Benchmark for C6H18Cl4CoN2 (P-1)

### Volume
| source | value | notes |
|---|---|---|
| measured | 11.26 Å³/atom | 183 K, diffraction |
| r2SCAN+rVV10 | 10.58 Å³/atom | calculated |